{"compound": "Cd2P3I", "space_group": "C2/c", "method": "DFT-HSE06", "atomic volume [Å³/atom]": 24, "observed": "Cd2P3I (Cc): volume = 23.74 Å³/atom (diffraction)"}
{"compound": "LiBa4B3N6", "space_group": "R3m", "method": "DFT-r2SCAN", "net spin moment [μB/atom]": 0.0}
{"compound": "Ta2NbRu", "space_group": "Fm-3m", "method": "anisotropic Eliashberg theory in PBEsol", "superconducting critical temperature T_c (anisotropic Migdal–Eliashberg) [K]": 0.0}
{"compound": "KSr2IO6", "space_group": "R-3", "method": "r2SCAN+rVV10", "mass density [g/cm^3]": 4.79, "energy relative to competing phases [meV/atom]": 24, "cohesive energy per atom [eV/atom]": 4.32}
{"compound": "(NH4)2CuBr3", "space_group": "Pnma", "method": "r2SCAN+rVV10", "atomic volume [Å³/atom]": 13}
{"compound": "Ba2LaN2Cl", "space_group": "P-3m1", "method": "r2SCAN+rVV10", "lowest optical phonon frequency ω_opt(Γ) [cm-1]": -108, "highest optical phonon frequency for q → 0 including the nonanalytic term [cm-1]": 455}
{"compound": "TbPo", "space_group": "P-6m2", "method": "DFT-r2SCAN", "remark": "4f levels left out", "theoretical E_gap [eV]": 0.0}
{"compound": "Hg3I", "space_group": "P-62m", "method": "r2SCAN+rVV10", "mass density [g/cm^3]": 9.15, "energy relative to competing phases [meV/atom]": 143, "cohesive energy per atom [eV/atom]": 0.92, "D(E_F) [per eV per atom]": 0.46}
{"compound": "YPt2In7", "space_group": "I4/mmm", "method": "DFT-r2SCAN", "ΔH_f [eV/atom]": -0.6}
{"compound": "Na2S", "space_group": "P63mc", "method": "r2SCAN, of the electrons alone, at long wavelengths", "birefringence magnitude": 0.021, "refractive index": 1.877}
{"compound": "InSiTe3", "space_group": "P-31m", "method": "r2SCAN+rVV10", "mass density [g/cm^3]": 5.58, "energy relative to competing phases [meV/atom]": -53, "cohesive energy per atom [eV/atom]": 3.29}
{"compound": "K4Li3Be3(BF4)F12", "space_group": "P3", "method": "r2SCAN+rVV10", "mass density [g/cm^3]": 2.34, "energy relative to competing phases [meV/atom]": 29, "cohesive energy per atom [eV/atom]": 4.82}